First-principles data

[GGA-PBEsol] (11-20) TaNbN2 surface (P-6m2), 4.4 Å film: mean nearest-neighbour distance = 2.024 Å, film thickness (nucleus to nucleus) = 2.904 Å, shortest nearest-neighbor distance = 1.986 Å
[HSE] Be2PI (R3m), sheet, 3 layers (remark: doubtful): ionisation energy = 5.7 eV
[r²SCAN] Pt2CuAl (P4/mmm), gallium incorporated on the aluminum sublattice (Ga_Al), 1 in 8: substitution energy = 0.9 eV
[r²SCAN] La2HfTiO7 (Imma): V/N = 13 Å^3/atom
[GGA-PBEsol] Zr3WMo2N6 (R3): elastic stiffness constant C33 = 727.7 GPa, elastic stiffness constant C44 = 234.1 GPa, Poisson's ratio (Hill) = 0.282
[GGA-PBE] HfTiGe2O8 (Immm), neutral vacant oxygen site (Va_O) (next to 2 Ge and 1 Ti), 36-atom cell, from the pure elements: E_form = 3.8 eV
[r²SCAN] (10-10) 2H-ZnSe surface, 3.5 Å film: computed smallest direct gap = 2.791 eV; vs observed: bulk ZnSe (wurtzite, P63mc): band gap 2.8 eV (300 K, direct)
[r2SCAN+rVV10] rutile VO2 (P42/mnm), (100) surface, 11.3 Å film: vacuum work function = 6.0 eV; vs observed: VO2 (P21/c): work function 4.81 eV
[PET-MAD-S 1.6 (machine-learned potential)] Pd2Si (P31m), aluminum incorporated on the silicon sublattice (Al_Si) (site 2 of 2), 1 in 9: substitution energy = -0.2 eV
[PBEsol0] HfTiO4 (P2/c): computed Eg = 5.6 eV; vs observed: HfTiO4 (orthorhombic, Pbcn): optical gap 3.42 eV (film, annealed, indirect allowed transition, XPS Hf:Ti 0.38:0.62, optical absorption)
[PW91] (100) KAlF4 surface (I-4m2), 11.0 Å film (remark: doubtful: it includes the strain energy of another functional's geometry): surface energy per unit area = 0.2 J/m2
[GGA-PBE] pyrite-type PtBi2 (Pa-3), (001) surface, 6.8 Å film (remark: doubtful): density of states within about 0.2 eV of the Fermi energy = 0.345 states/eV per atom
[SevenNet-l3i5 (machine-learned potential)] (11-20) AlBAs2 surface (R3m), 9.2 Å film: surface energy per unit area = 0.4 J/m2
[GGA-PBE] (100) Cu3Al surface (Pmmn), 4.2 Å film: vacuum work function = 4.6 eV
[DFT-LDA] Bi2AsSb3Se4Te5, sheet: computed Eg = 0.5 eV
[PBE+D3(BJ)] Mg2Cl3Br (P-6m2), (11-20) surface, 4.3 Å film: ionisation energy = 7.0 eV
[SevenNet-l3i5 (machine-learned potential)] MnP-type PtSi: V/N = 15 Å^3/atom; vs observed: volume 14.79 Å³/atom (diffraction)
[GGA-PBE] B4Sb3P (P-43m): maximum phonon frequency at Γ (simulation cell) = 653.0 cm-1, ΔH_mix relative to BP (F-43m) and BSb (F-43m) = 93.55 meV per atom
[GGA-PBEsol] InAlCO (P3m1), (11-20) surface, 5.1 Å film: vacuum work function = 4.3 eV
[GGA-PBEsol] (10-10) ZnNiTe2 surface (P-3m1), 7.3 Å film: density of states within about 0.2 eV of the Fermi energy = 0.473 states/eV per atom
[HSE] (11-20) Hg2ZnS2Se surface (P3m1), 8.3 Å film: ionisation energy = 6.2 eV
[r²SCAN] (100) YMnAl surface (P4/nmm), 8.4 Å film: vacuum work function = 3.7 eV
[DFT-LDA] 1T-PtSe2, 2D sheet, 1 layer: EA = 4.6 eV
[GGA-PBEsol] (10-10) HfZrN2 surface (R-3m), 5.5 Å film: vacuum work function = 3.9 eV
[r2SCAN+rVV10] (010) W3Ag surface (Cmmm), 4.4 Å film (remark: doubtful: it includes the strain energy of another functional's geometry): surface energy per unit area = 2.7 J/m2
[MS2] W6Mo (R-3), (11-20) surface, 6.0 Å film (remark: doubtful: it includes the strain energy of another functional's geometry): surface energy per unit area = 4.1 J/m2
[GGA-PBE] SnSeS (Imma), (110) surface, 8.1 Å film: ionisation energy = 5.8 eV
[HSE06@PBE] GaAl2P2As (P1), neutral Ga-on-Al antisite (site 2 of 4), 24-atom cell (remark: doubtful): computed maximum bandgap in the neighbourhood of the Fermi energy = 2.229 eV
[r²SCAN] W2As3 (C2/m), neutral vacant tungsten site (Va_W) (6-fold site), 30-atom cell, As-rich (remark: doubtful: it includes the strain energy of another functional's geometry): E_form = 1.4 eV
[HSEsol] CaF2, (010)-oriented slab, about 7 Å thick, with Cl for the outermost F: computed Eg = 7.5 eV
[GGA-PBEsol] HfCd, (110) film, about 9 Å thick ({100} on the underlying cubic axes), with Ga for the outermost Cd: density of states within about 0.2 eV of the Fermi energy = 0.880 states/eV per atom
[SCAN] Sc2YAlN4 (Pmmm): me* = 0.29 m_e